r²SCAN+U+rVV10 run on F7FeGe (Pnna, No. 52) finished: net moment = 0.00 μB/atom
r²SCANh run on high-temperature B3H12Y finished: volume = 10.4 Å³/atom
r²SCAN run on Li2NbO6Ru (R-3, No. 148), (01-15) slab finished: surface energy = 0.86 J/m2
r²SCAN run on TaNb7Mn16Sn8 (Pmm2) finished: volume = 17.0 Å³/atom
r²SCAN run on Au2BaS2 (I41/amd, No. 141), (100) slab finished: surface energy = 0.48 J/m2
r²SCAN run on Ba3O6Ru (P21/c, No. 14) finished: largest atomic moment = 1.05 μB, magnetisation = 0.00 T, lead of parallel spins over the best other order = -1 meV per magnetic atom
r²SCAN run on Cu3GeO4 (C2/m, No. 12) (remark: the magnetic order is undecided) finished: net moment = 0.12 μB/atom
r²SCAN+rVV10 run on ZrAsTe (P4/nmm), no spin finished: density = 6.78 g/cm³, cohesive energy = 4.84 eV/atom, states at Fermi level = 0.26 per eV per atom
r²SCAN+rVV10 run on BiMoS3 (P3, No. 143) finished: energy of formation = -0.70 eV/atom
r²SCAN run on AgMg2O8P2 (I4cm, No. 108) finished: volume = 14.6 Å³/atom
a test of r²SCAN+U's magnetic order (no splitting calculated) run on V5MoO12 (I41md) (remark: not an altermagnet) finished: mean altermagnetic splitting in HSE06 = 0.000 eV
r²SCAN run on Sc2PtAl (P4/mmm), (103) surface finished: surface energy = 1.41 J/m2
r²SCAN run on In2O (Pbcm, No. 57) finished: net moment = 0.00 μB/atom
r²SCAN+rVV10 run on Au3SbSe4 (P-1, No. 2) finished: density = 8.76 g/cm³, energy above competing phases = 43 meV/atom, cohesive energy = 3.23 eV/atom
r²SCAN+rVV10 run on Cu2SnTaTe5 (P-1, No. 2) finished: net moment = 0.00 μB/atom
r²SCAN run on Sc6Os7Al8Si8 (Fm-3m), (111) surface finished: surface energy = 1.73 J/m2
r²SCAN+rVV10 run on ordered IrAs0.5P1.5 (P21, No. 4) finished: density = 9.72 g/cm³, cohesive energy = 5.54 eV/atom
a learned potential, on a structure that the potential relaxed and DFT didn't run on FeF3 (P4132) finished: volume by a learned potential, on a structure that it relaxed and DFT didn't = 14.25 Å³ per atom, formation energy by a learned potential, on a structure that it relaxed and DFT didn't = -2.473 eV per atom, energy above rivals by a learned potential, on a structure that it relaxed and DFT didn't = 125 meV per atom; vs lab value: FeF3 (D0_12, R-3c): formation enthalpy = -1041.8 kJ/mol (298 K); FeF3 (R-3c): volume = 12.98 Å³/atom (diffraction)
r²SCAN+rVV10 run on CoRuTe6W (P-1, No. 2) finished: volume = 23.0 Å³/atom
r²SCAN+rVV10 run on As4Ga2MgSi (P-42m, No. 111) finished: shear modulus = 37 GPa, Young's modulus = 95 GPa
r²SCAN run on Si4CN4 (P21), no spin finished: energy of formation = -1.00 eV/atom
r²SCAN+U+rVV10 run on BiCo2GaO5 (P1, No. 1) finished: net moment = 0.08 μB/atom
r²SCAN run on N5NbWZr (P4/mmm, No. 123) finished: energy of formation = -0.96 eV/atom
HSEsol run on F6NO6PZr2 (I41md, No. 109) finished: volume = 21.2 Å³/atom
r²SCAN run on ordered Rb0.5Li0.5NO3 (P-4m2, No. 115), (101) slab finished: surface energy = 0.05 J/m2
r²SCAN+rVV10 run on CoTe5Ti2 (P-3m1, No. 164) finished: volume = 24.7 Å³/atom
HSE06 run on Cl3CrH4N (Cc, No. 9) finished: calculated least direct gap = 2.43 eV
r²SCAN run on Mn5PdPt4 (P4/m, No. 83) finished: bulk modulus = 173 GPa
r²SCAN+rVV10 run on C2CaO6Sn (P21/c, No. 14) finished: net moment = 0.00 μB/atom
r²SCAN+rVV10 run on Cu2BeGeSe4 (Pmn21) finished: density = 5.44 g/cm³, cohesive energy = 3.81 eV/atom
the RPA on two polymorphs run on rhombohedral perovskite AlBiO3 finished: correction by the RPA to the energy above the start = 0.0 meV per atom, energy above the start by the RPA = 0.0 meV per atom
r²SCAN run on NiAs-type BiRh, (10-10) slab finished: work function = 4.37 eV